First-principles data

| Formula | Symmetry | System | Method | Remark | Result | lab value |
|---|---|---|---|---|---|---|
| WS2 | - | sheet | HSE | - | electron affinity 3.57 eV | - |
| Cu2InAlSe4 | P-3m1 | +2.25% uniaxial strain along [11-20] | GGA-PBE | - | hole conductivity effective mass (directional harmonic mean) 0.652 m_e; strain energy 1.723 meV/atom; stress along the uniaxial loading direction (positive for tension) 1.011 GPa | - |
| orthorhombic NiSb2 | Pnnm | +1.2% biaxial strain in the (001) plane | GGA-PBE | - | unit cell dimension a 5.284 angstrom; b 6.446 angstrom; lattice parameter c 3.851 angstrom; crystal density 7.652 g cm⁻³; ⟨dNN⟩ 2.580 angstrom; shortest Ni–neighbor distance in the first coordination shell 2.580 angstrom | NiSb2 (Pnnm): a = 5.184, b = 6.318, c = 3.481 Å (diffraction, on the paper's own axes); unstrained NiSb2 (marcasite, Pnnm): density 7.979 g/cm³ (298 K) |
| tetragonal scheelite KO4I | - | - | GGA-PBE | - | lowest optical phonon frequency at Γ (imaginary shown as negative) 60.55 cm-1; ε∞ (isotropic average) 2.664; orientationally averaged refractive index in the long-wavelength limit 1.632; extraordinary minus ordinary refractive index 0.035 | refractive index 1.6205 (tetragonal, at 589 nm) |
| cubic Rb2KInF6 | - | - | optB88-vdW | - | hole conductivity effective mass (directional harmonic mean) 2.163 m_e | - |
| Al2SeS | P3m1 | - | PBE+D3(BJ) | - | enthalpy of formation -0.78 eV/atom | - |
| rhombohedral Sn2Si3Ge5 | R3m | - | GFN1-xTB (tight binding) | - | lowest optical phonon frequency at Γ (imaginary shown as negative) 27.71 cm-1 | - |
| tetragonal SrCaMn2O6 | P4/mmm | - | GGA-PBEsol | not the ground state | enthalpy of formation -2.34 eV/atom | - |
| Pb3ZrTi2O9 | Pmm2 | - | HSE | - | computed band-gap energy 3.36 eV | - |
| CaCo2Se4 | Fd-3m | - | r²SCAN | doubtful | hole conductivity effective mass (directional harmonic mean) 3.882 m_e | - |
| triclinic Zn4Si3GeN8 | P1 | - | r²SCAN | doubtful | hole conductivity effective mass (directional harmonic mean) 1.714 m_e | - |
| trigonal Hg3In2S6 | P3m1 | +3% uniaxial strain along [11-20] | vdW-DF2 | - | mean atomic volume 28.6 Å3/atom | - |
| tetragonal FePtNi6 | P4/mmm | +3% uniaxial strain along [110] | GGA-PBE | - | computed band-gap energy 0.00 eV | - |
| FeCo2NiB4 | Pm | - | r²SCAN | doubtful: the average over energy may be far from the value at the Fermi level itself, and can even change the other way | DOS within ~0.2 eV of EF 0.180 states/eV per atom | - |
| tetragonal SnF2 | P41212 | +1.6% uniaxial strain along [100], other dimensions held | WC | - | computed lowest direct band-gap energy E_dir 3.789 eV | - |
| orthorhombic Ge3HfO8 | Immm | +0.75% uniaxial strain along [010] | PET-MAD-S 1.6 (machine-learned potential) | - | mean atomic volume 10.2 Å3/atom | - |
| rhombohedral Zn2AsF | R3m | - | PBE+D3 | - | computed band-gap energy 0.00 eV | - |
| tetragonal Cu2PbPAs | P4mm | - | GGA-PBE | - | DOS within ~0.2 eV of EF 0.369 states/eV per atom | - |
| monoclinic MgCdZnO3 | Cm | - | HSE06@PBE | - | computed band-gap energy 2.25 eV | - |
| monoclinic MnVO2S2 | Pm | at 8 GPa | GGA-PBEsol | - | unit cell dimension a 4.969 angstrom; b 2.907 angstrom; lattice parameter c 4.936 angstrom; crystal density 4.704 g cm⁻³; ⟨dNN⟩ 1.953 angstrom; shortest O–neighbor distance in the first coordination shell 1.763 angstrom | - |
| cubic La2FeAlO6 | Fm-3m | at 6 GPa | GGA-PBEsol | doubtful: the cells may be in different spin or electronic states, so their differences needn't come from the stated change | unit cell dimension a 7.555 angstrom; crystal density 7.034 g cm⁻³; ⟨dNN⟩ 2.026 angstrom; shortest La–neighbor distance in the first coordination shell 2.671 angstrom; longest La–X distance (X = first-shell neighbor) 2.671 angstrom; volume strain εV -4.658 % | - |
| zircon-type ScPO4 | - | +1.5% uniaxial strain along [110] | HSE | - | computed band-gap energy 6.75 eV | unstrained ScPO4 (I41/amd): optical gap 7.5 eV (powder, exciton peak in VUV luminescence excitation spectrum) |
| orthorhombic Sn3SiO8 | Pmmm | - | rigid-ion Morse (force field) | - | mean atomic volume 11.1 Å3/atom | - |
| InAlN2 | P3m1 | - | GGA-PBEsol | doubtful | εs 11.0 | - |
| trigonal HfTa3C2P2 | P3m1 | - | r2SCAN+rVV10 | - | computed band-gap energy 0.00 eV | - |
| Mn2OS | P21/m | -2.4% biaxial strain in the (100) plane, other dimensions held | GGA-PBE | - | net magnetization 0.00 μB per atom | - |
| cubic Sr2AlBiO6 | Fm-3m | at 6 GPa | HSE06@PBE | - | computed lowest direct band-gap energy E_dir 2.324 eV | - |
| rhombohedral YSc2InN4 | R3m | - | DFT-LDA | - | electron effective mass 0.40 m_e | - |
| Cu3Au-type VPt3 | - | on the lattice of FePt3 | GGA-PBEsol | - | net magnetization 0.31 μB per atom | unstrained VPt3 (Cu3Au type, Pm-3m): saturation moment per atom 0.0253 μB (atomically ordered) |
| hexagonal AgIn3 | P63/mmc | - | SevenNet-0 (machine-learned potential) | - | enthalpy of formation 0.03 eV/atom | - |
| rhombohedral Co2PF | R-3m | - | GGA-PBE | doubtful: it includes the strain energy of another functional's geometry | enthalpy of formation -0.54 eV/atom | - |
| GdRuNiSi2 | I-4m2 | - | SevenNet-l3i5 (machine-learned potential) | - | K0 138 GPa | - |